DFT results

Compound  Symmetry  experiment  Method  Cell volume per atom [A^3/atom]
Au-Sn compound Au₅Sn  R32, #155  volume = 17.88 Å³/atom (diffraction)  PBEsol  18.1
Mn₃NiSi₄ (manganese nickel silicide)  R3, #146  -  PBEsol  11.1